DFT results

crystal; symmetry; case; method; net moment [μB/atom]; experiment
SrMnSbF; #129; -; DFT (PBE); 0.00; -
Li4Co3OF8; #8; -; hybrid DFT (HSE06); 0.56; -
LaScMn2O6; #164; -; DFT (PBE); 0.80; -
Sm2TiAlO6; #148; -; DFT (PBE); 1.10; -
MnFePtNi9; #38; +2.4% biaxial strain in the (001) plane; DFT (PBE); 1.03; -
HoAgS2; #141; on the lattice of HoAgSe2; DFT (PBEsol); 0.96; -
Y2Co2Al2O9; #55; -; PBE+U; 0.00; -
MnPtNi6; #123; -; DFT (LDA); 0.80; -
iron palladium; #166; -; DFT (PBEsol); 1.63; Fe0.5Pd0.5 (alloy, Fm-3m): saturation moment per atom 1.586 μB
L10 NiFe; -; -0.75% uniaxial strain along [001]; DFT (LDA); 1.60; unstrained Fe0.5Ni0.5 (alloy, Fm-3m): saturation moment per atom 1.56 μB (single crystal, 300 K, disordered, volume magnetization)
L10 iron platinum; #123; at 1.5 GPa; SCAN; 1.77; FePt (P4/mmm) at ambient pressure: net moment 1.7 μB/atom
V2SSe3; P3m1; -; vdW-DF-C09; 0.25; -